Simulation summary

(11-20)-oriented Br6 Ge1 Sc1 Tl1 surface (P312), film thickness 3.5 Å by HISS+SOC => electron affinity 3.68 eV
Ba3 Cu2 Rb2 S10 Sb2 (C2/m), neutral antimony on the sulfur site (Sb_{S}) (next to 1 Cu and 1 S), 38-atom cell, chemical potentials of the pure elements by HSE06 (remark: doubtful: it includes the strain energy of another functional's geometry) => formation energy 1.82 eV
Ge4 Pd2 Sr3, (110) thin film, film thickness ~8 Å, plane indexed on the ordered lattice, Pt replacing the outermost Pd atoms by HSE06 => work function 3.52 eV
As1 In1 S1 (P21/m), substitutional cadmium on the indium site (Cd_{In}), site fraction 1/8 by HSE06 => theoretical gap between filled and empty levels 0.000 eV
Cd2 Te3 Zn1 (Cc), substitutional iodine on the tellurium site (I_{Te}) (site 2 of 3), site fraction 1/18 by BLYP (remark: doubtful: it includes the strain energy of another functional's geometry) => substitution energy 0.57 eV
La3Pt3InGa2 (Amm2) by r2SCAN => density of states within about 0.4 eV of the Fermi level 0.614 states/eV per atom, shear modulus (Hill average) 24.37 GPa, Young's modulus (Hill average) 66.98 GPa, Poisson's ratio (Hill average) 0.374, longitudinal speed of sound in a polycrystal 3.433 km/s, transverse speed of sound in a polycrystal 1.538 km/s
(11-20)-oriented B1 Pt2 Yb1 surface (P6222), film thickness 6.2 Å by PBEsol => surface energy 1.86 J/m2
L12 Ni3Ge by HSE12s => density of states within about 0.4 eV of the Fermi level 0.438 states/eV per atom
C3 Hf2 Si1 W2 (P63/mmc), substitutional niobium on the tungsten site (Nb_{W}), with 25% niobium by MS-B86bl => density of states within about 0.4 eV of the Fermi level 0.331 states/eV per atom
Co3 Cu3 Pt2 (Pmmm), substitutional zinc on the copper site (Zn_{Cu}) (next to 6 Co, 2 Cu and 4 Pt), site fraction 1/12 by r2SCAN => lattice constant a 3.778 Å, lattice constant b 3.766 Å, lattice constant c 7.103 Å, mean distance from the doped site to its 12 nearest neighbours 2.632 Å, change in volume per atom 0.443 %
Ag1 Ga9 In2 (P4/mmm), neutral indium vacancy defect (Vac_{In}), supercell size: 24 atoms by LDA => density of states within about 0.4 eV of the Fermi level 0.413 states/eV per atom
Hg5 S6 Zn1 (P3m1), neutral sulfur vacancy defect (Vac_{S}) (site 6 of 6), 36-atom cell, chemical potentials of the pure elements by PBEsol => formation energy 1.35 eV
Pt2 Si3 (P63/mmc), substitutional bismuth on the silicon site (Bi_{Si}) (6-fold site), with 4.17% bismuth by HSE12s => density of states within about 0.4 eV of the Fermi level 0.253 states/eV per atom
Ag1 Cu1 Zn2 (I-4m2), neutral silver on the zinc site (Ag_{Zn}) (site 1 of 2), supercell size: 36 atoms by r2SCAN => mean outward shift of the defect site's first shell of neighbours 0.036 Å, largest shift of a host atom 0.070 Å
Ag2 F7 Sc1 Zn1 (Imm2), substitutional indium on the zinc site (In_{Zn}), site fraction 1/4 by PBEsol => substitution energy -0.07 eV
(110)-oriented Al1 Ir1 Mn2 surface (F-43m), film thickness 8.3 Å by LDA => work function 4.54 eV
Be1 Hg1 S2 (Pna21) by HSE06 => volume 19.2 Å³/atom
hcp Al (P63/mmc) by r2SCAN => volume 16.0 Å³/atom; vs experiment: Al (Fm-3m): volume 16.60 Å³/atom (diffraction)
P2 Ta1 Ti1 (Pc) by RPA@PBEsol (remark: doubtful: it includes the strain energy of another functional's geometry) => formation energy -1.03 eV/atom
(100)-oriented Fe1 Ir2 W1 surface (I4/mmm), film thickness 7.7 Å by r2SCAN => density of states within about 0.2 eV of the Fermi level 0.972 states/eV per atom, spin polarisation near the Fermi level -11.97 %, largest spin moment on one atom 3.050 μB
Al4 Cu3 Ir4 Mo1 (C2) by HSE06 (remark: doubtful: it includes the strain energy of another functional's geometry) => formation energy -0.38 eV/atom
Ti3InN2 (P63/mmc), neutral In-on-Ti antisite (6-fold site), 48-atom cell by LDA => density of states within about 0.4 eV of the Fermi level 0.544 states/eV per atom
Cs2SrMnBr6 (P-3m1), (10-10) surface, 13.3 Å film by WC => ionization energy 4.89 eV
(101)-oriented Mn5 Nb4 Ta1 surface (P4/mmm), film thickness 11.9 Å by WC => density of states within about 0.2 eV of the Fermi level 0.826 states/eV per atom
C1 Mn2 Zn1 (R-3m), substitutional germanium on the carbon site (Ge_{C}), site fraction 1/7 by PBEsol => substitution energy 2.93 eV
In3 Se8 Sn3 (R-3m), neutral interstitial helium (He_{i}), 28-atom cell, chemical potentials of the pure elements by r2SCAN+D3(BJ) (remark: doubtful: it includes the strain energy of another functional's geometry) => formation energy 0.19 eV
(11-20)-oriented La3 S1 Te2 surface (P-3m1), film thickness 8.6 Å by TASK => work function 1.93 eV
C5 Hf1 Ta2 V2 (R3m) by LDA => density of states within about 0.4 eV of the Fermi level 0.383 states/eV per atom
Co3PtPd2 (P3m1) by MACE-MPA-0 (machine-learned potential) => bulk modulus 196 GPa
Cd2 Mg2 S3 Se1 (P3m1) by r2SCAN => lattice constant a 4.135 Å, lattice constant c 13.44 Å
Au1 Ho1 Pb1 (F-43m) by LDA => net magnetic moment 1.29 μB/atom
(010)-oriented O4 Sc1 W1 surface (Cmmm), film thickness 3.5 Å by r2SCAN => work function 3.56 eV